Simulation summary

La2CuN3 (space group Immm), -1.2% biaxial strain in the (100) plane
functional: MACE-MPA-0 (machine-learned potential)
volume per atom: 15 Å3/atom

Nb2CoCu (space group I4/mmm), -1.5% uniaxial strain along [110]
functional: HSE
volume per atom: 14 Å3/atom

HgSnAs2 (space group Fdd2)
functional: GGA-PBEsol
volume per atom: 28 Å3/atom

InMnOSe (space group P4/nmm)
functional: GGA-PBEsol
volume per atom: 20 Å3/atom

Sc4Te3Se (space group Pm-3m), Imma order with 50% unlike pairs
functional: PET-MAD-S 1.6 (machine-learned potential)
volume per atom: 24 Å3/atom

Cs2RbZn12As9 (space group Cmmm)
functional: PET-MAD-S 1.6 (machine-learned potential)
volume per atom: 23 Å3/atom

cesium titanium(IV) iodide double perovskite
functional: r²SCAN
volume per atom: 44 Å3/atom

AgMnTe2 (space group R3m)
functional: GGA-PBEsol
remark: not the ground state
volume per atom: 25 Å3/atom

NiO (space group I4/m)
functional: rigid-ion Morse (force field)
remark: doubtful: it relaxed to a cell whose proportions differ from the given one's by over 8%
volume per atom: 12 Å3/atom
lab value: NiO (Fm-3m): volume = 9.12 Å³/atom (diffraction)

Ir3Pt2Al5 (space group P4/mmm), biaxially strained by -2% in the (001) plane
functional: OFR2
volume per atom: 14 Å3/atom

IrSn2 (space group Fm-3m), biaxially strained by +1.5% in the (110) plane
functional: GGA-PBEsol
volume per atom: 21 Å3/atom
lab value: unstrained IrSn2 (Fm-3m): volume = 21.22 Å³/atom (diffraction)

WMoGeSi3 (space group P4mm), biaxially strained by +0.75% in the (001) plane
functional: PET-MAD-S 1.6 (machine-learned potential)
volume per atom: 14 Å3/atom

SrAl2ZrO6 (space group R32)
functional: rigid-ion Morse (force field)
volume per atom: 10 Å3/atom

YLuAu6 (space group Pmm2), uniaxial [001] strain of -0.75%
functional: r²SCAN
volume per atom: 19 Å3/atom

Na2SiSe3 (space group Cmc2_1)
functional: GGA-PBEsol
volume per atom: 27 Å3/atom

Ga5AlN3As3 (space group P3m1)
functional: r²SCAN
volume per atom: 17 Å3/atom

Zn6Se5Te (space group P-3m1)
functional: GGA-PBEsol
volume per atom: 19 Å3/atom

LaV2O6 (space group C2/m)
functional: SevenNet-0 (machine-learned potential)
remark: doubtful: it relaxed to a cell whose proportions differ from the given one's by over 8%
volume per atom: 17 Å3/atom

GeF4 (germanium(IV) fluoride) (space group C2/c), biaxially strained by +1% in the (010) plane
functional: vdW-DF-cx
volume per atom: 14 Å3/atom
lab value: unstrained GeF4 (I-43m): volume = 16.50 Å³/atom (diffraction)

Nb4V4Ru4Al3Ga (space group P-43m)
functional: PET-OMat-S (machine-learned potential)
volume per atom: 15 Å3/atom

SrPbTeO6 (space group P312)
functional: HSE
volume per atom: 15 Å3/atom

Mg2AlSbN4 (space group Pmn21), +0.75% uniaxial strain along [001]
functional: r²SCAN
volume per atom: 13 Å3/atom

V2CSb (space group P6_3/mmc), biaxially strained by +4.5% in the (0001) plane
functional: GGA-PBEsol
volume per atom: 14 Å3/atom

Ti2RuNiSb2 (space group I-42d)
functional: r²SCAN
volume per atom: 18 Å3/atom

Fe3Pt2Pd5 (space group P4/mmm)
functional: SevenNet-l3i5 (machine-learned potential)
volume per atom: 15 Å3/atom

Ta2PtNiCu2Al2 (space group P-4m2)
functional: HSE
volume per atom: 14 Å3/atom

Ti6O (space group P-31c)
functional: GGA-PBEsol
volume per atom: 15 Å3/atom
lab value: volume = 15.49 Å³/atom (diffraction)

Bi2Te3 (bismuth(III) telluride) (space group Fdd2)
functional: PET-OMat-S (machine-learned potential)
remark: doubtful: it relaxed to a cell whose proportions differ from the given one's by over 8%
volume per atom: 39 Å3/atom
lab value: Bi2Te3 (R-3m): volume = 33.95 Å³/atom (diffraction)

UHf2O6 (space group C2/m)
functional: GGA-PBEsol
volume per atom: 14 Å3/atom

L10 CoPt (space group P4/mmm)
functional: r²SCAN
volume per atom: 13 Å3/atom
lab value: volume = 13.34 Å³/atom (diffraction)

polar orthorhombic zirconium oxide
functional: rigid-ion Morse (force field)
volume per atom: 11 Å3/atom
lab value: volume = 11.28 Å³/atom (diffraction)

ErOF (erbium oxide fluoride) (space group Cmme)
functional: r²SCAN
volume per atom: 11 Å3/atom